Te (Pm-3m, cubic) was studied in r2SCAN+D3(BJ), where its average DOS within approximately ±0.4 eV of the Fermi level equals 0.552 states/eV per atom and its E − E(P3121) equals 63.48 meV per atom.
As measured, unstrained Ni2 Sc2 Sn1 (P4/mbm) has a volume of 17.00 Å³/atom (diffraction). Within PET-OMAD-S (machine-learned potential), Ni2 Sc2 Sn1 (P4/mbm, tetragonal) (+1.5% [001] uniaxial strain) is found to have an atomic volume of 16 Å^3/atom.
Hf2 O6 Pb1 Sr1 (P4/mmm, tetragonal) was studied in DFT (PBE) (remark: doubtful), where its average electron effective mass equals 0.47 m₀.
Within LAK, O6 Tc1 W1 (P4/mmm, tetragonal) is found to have an average DOS within approximately ±0.2 eV of the Fermi level of 0.205 states/eV per atom.
Cs1 Lu1 O8 S2 (C2/m, monoclinic) (+1.5% biaxial (100) strain at constant perpendicular cell length) was studied in DFT (PBE), where its average electron effective mass equals 0.53 m₀.
Ge1 Hf2 N4 (P21/m, monoclinic) was studied in DFT (PBEsol) (remark: doubtful), where its hole effective mass (harmonic mean over directions) equals 1.310 m₀.
Experiment gives InTe (Fm-3m) at ambient pressure a volume of 29.22 Å³/atom (diffraction). Within PET-OMat-S (machine-learned potential), InTe-II (external pressure of 1 GPa) is found to have an atomic volume of 31 Å^3/atom.
In the lab, Nb (Im-3m) shows a volume of 18.07 Å³/atom (diffraction). Within GFN1-xTB (tight binding), bcc Nb is found to have an atomic volume of 19 Å^3/atom.
Al2 Co1 (Cmmm, orthorhombic) was studied in DFT (r2SCAN), where its average DOS within approximately ±0.2 eV of the Fermi level equals 0.393 states/eV per atom.
Lu1 O3 Y1 (Pm-3m, cubic) was studied in TPSS, where its formation energy per atom equals -2.9 eV per atom.
Al2 Ga1 In1 N4 (P3m1, trigonal) (+2% biaxial (11-20) strain at constant perpendicular cell length) was studied in DFT (PBE), where its hole effective mass (harmonic mean over directions) equals 0.688 m₀.
Within GW (G0W0@LDA), Hf1 Pt1 S4 (P2/m, monoclinic) (ε_biax = +0.8% in the (001) plane) is found to have a theoretical E_g^dir of 1.484 eV.